Calculated properties

We ran HSEsol on gallium sesquisulfide (Ga2S3) (Cmc21) and found that its calculated band gap is 3.4 eV. Experiment gives Ga2S3 (Cc) a band gap of 3.2 eV.
When NaSn2As2 (sodium tin arsenide) (R-3m) is calculated with r2SCAN+rVV10, the calculated band gap is 0.0 eV. In experiments on it, the band gap is 0 eV (a metal, no gap).
We ran r²SCAN on AcSn3 (Pm-3m) and found that its density is 8.16 g/cm³, its cohesive energy is 3.82 eV/atom and its states at Fermi level is 0.68 per eV per atom.
We ran r²SCAN on Au2AsP2(111) (C2/m) and found that its work function is 5.2 eV.
We ran r²SCAN on Ni16GaSi31 (R3m) and found that its bulk modulus is 158 GPa.
We ran r²SCAN on Tl2Ga4O9 (thallium gallium oxide) (P3c1) and found that its magnetic moment is 0.0 μB per atom.
When Al2GaZn2Cd2Cu3Te8Se2 (C2) is calculated with r²SCAN, the magnetic moment is 0.0 μB per atom.
We ran r2SCAN+rVV10 on Tb3AsSe3 (I4132) and found that its formation energy is -2.1 eV per atom.